Calculated properties

| formula | space group | functional | E_form [eV atom⁻¹] | measured |
|---|---|---|---|---|
| NbAl3 | No. 139 | RPBE on r²SCAN geometries | -0.4 | - |
| IrAl | Pm-3m | PBEsol on r²SCAN geometries | -0.9 | formation enthalpy -185.5 kJ/mol (powder, direct synthesis calorimetry) |